DFT results

| Compound | Symmetry | System | Method | Remark | Result | experiment |
|---|---|---|---|---|---|---|
| Ba2CaCr10Cd | Immm | - | PBE | - | formation energy 0.65 eV/atom | - |
| Cu₃Te₂Se | No. 187 | - | PBEsol | - | formation energy 0.01 eV/atom | - |
| TiCrC2 | R-3m | +0.75% biaxial strain in the (11-20) plane | PBEsol | - | density of states within about 0.2 eV of the Fermi level 0.478 states/eV per atom; mean Fermi velocity 2.861 10⁵ m/s; energy relative to the unstrained cell 1.928 meV/atom; mean in-plane stress, positive in tension 4.706 GPa | - |
| SnTiTl₄F₁₂ | No. 164 | - | MACE-MPA-0 (machine-learned potential) | - | elastic constant C44 9.52 GPa; Poisson's ratio (Hill average) 0.343; longitudinal speed of sound in a polycrystal 2.489 km/s; transverse speed of sound in a polycrystal 1.217 km/s; elastic Debye temperature 155.6 K | - |
| W₃TaGeSi₇ | No. 8 | - | r2SCAN+SOC | doubtful: the average over energy may be far from the value at the Fermi level itself, and can even change the other way | density of states within about 0.4 eV of the Fermi level 0.197 states/eV per atom | - |
| AlB₄N₄P | No. 160 | - | PBE | - | volume 8.0 Å³/atom | - |
| CoCdF₄ | No. 65 | - | PBEsol | - | lowest optical phonon at the zone centre (negative if imaginary) 35.25 cm⁻¹ | - |
| Ge₉Si | No. 44 | - | GFN1-xTB (tight binding) | - | shear modulus (Hill average) 33.75 GPa; Young's modulus (Hill average) 87.06 GPa | - |
| NbTaK₆O₁₆ | No. 5 | - | SevenNet-l3i5 (machine-learned potential) | - | volume 16.1 Å³/atom | - |
| VHf₂Se₆ | - | 2D form | WC | - | work function 5.41 eV | - |
| CuAgN | No. 64 | - | PBEsol | - | density of states within about 0.4 eV of the Fermi level 0.359 states/eV per atom; energy relative to the P63/mmc structure -122.8 meV/atom | - |
| CuYOS | No. 25 | under an applied pressure of 20 GPa | PBEsol | - | lattice constant a 3.649 Å; lattice constant b 4.157 Å; lattice constant c 3.763 Å; density 5.833 g/cm³; mean distance to the nearest neighbour 2.083 Å; longest distance from Cu to its first shell of neighbours 2.240 Å | - |
| CuAgAl | No. 74 | - | PBEsol | - | volume 15.3 Å³/atom | - |
| GeSiO₄ | No. 44 | under an applied pressure of 7.5 GPa | r2SCAN | - | volume 15.6 Å³/atom | - |
| SnZrSe₄ | No. 10 | - | LDA | - | bulk modulus 46 GPa | - |
| Fe6CoMnNi2 | P4mm | - | MACE-MPA-0 (machine-learned potential) | - | bulk modulus 153 GPa | - |
| SnTiPb₂O₆ | No. 99 | - | MACE-MPA-0 (machine-learned potential) | without LO-TO splitting | highest zone-center phonon frequency 713 cm-1 | - |
| NaLiGe2 | Imm2 | - | SCAN | - | density of states within about 0.2 eV of the Fermi level 0.115 states/eV per atom | - |
| Sn₅InY₂ | No. 139 | - | PBE | - | density 7.033 g/cm³; mean distance to the nearest neighbour 3.321 Å; lattice constant a 6.709 Å; lattice constant c 9.296 Å; mean distance from the Sn site to its 12 nearest neighbours 3.332 Å | - |
| BaSrTi2O6 | Pm | +1.6% biaxial strain in the (100) plane, other dimensions held | PBEsol | - | mean electron effective mass 0.70 m_e | - |
| Ti₃ZrO₈ | No. 8 | - | PBEsol | - | mean electron effective mass 0.66 m_e | - |
| VNbTaHfO₈ | No. 35 | - | PBE | - | formation energy -2.82 eV/atom | - |
| ZrCa₆O₈ | No. 225 | - | PBEsol | - | static dielectric constant 13.8 | - |
| Mn₂CsF₇ | No. 65 | - | PBE+U | - | formation energy -2.83 eV/atom | - |
| SnSeS | - | 2D form, ε_biax = +0.75% in plane | r2SCAN+D3(BJ)-ATM | - | electron affinity 5.31 eV | - |
| SnSi₂C₃ | No. 156 | - | HSE06+D3(BJ) | - | calculated smallest direct gap 3.380 eV | - |
| V3InN4 | Pm-3m | - | MACE-MPA-0 (machine-learned potential) | not the ground state | lowest optical phonon at the zone centre (negative if imaginary) -163.6 cm⁻¹ | - |
| spinel Cr₂FeO₄ | - | - | PET-OMat-S (machine-learned potential) | - | volume 11.1 Å³/atom | volume = 10.50 Å³/atom (diffraction) |
| Si₂CO₂ | No. 119 | - | LDA | doubtful: it includes the strain energy of another functional's geometry | formation energy -1.79 eV/atom | - |
| AlSc3O6 | R3 | -1.5% uniaxial strain along [0001] | PBE | doubtful | mean electron effective mass 2.82 m_e | - |
| SnCaO₂ | No. 160 | - | PBE | - | volume 17.5 Å³/atom | - |
| Ge2Si3C3Sn2 | R3m | - | LDA | - | formation energy 0.46 eV/atom | - |